DFT results

TiNiSb (F-43m) was studied in optB88-vdW, where its unit-cell edge length a equals 5.946 Å. In the lab, it shows a = 5.872 Å (diffraction).

Within r2SCANh, monoclinic chromium(II) sulfide is found to have a unit-cell edge length a of 3.898 Å, a lattice constant b of 5.901 Å, a unit-cell edge length c of 6.150 Å and a lattice parameter β of 103.06 degrees.

GdIr₂ (#227) was studied in rVV10, where its unit-cell edge length a equals 7.679 Å. When it is measured, a = 7.55 Å (diffraction).

Within revPBE, m-gallium telluride (remark: it relaxed far from the starting structure) is found to have a unit-cell edge length a of 23.495 Å, a lattice constant b of 4.178 Å, a unit-cell edge length c of 13.050 Å and a lattice parameter β of 121.79 degrees. When it is measured, a = 17.404, b = 4.077, c = 10.456 Å (on the paper's own axes).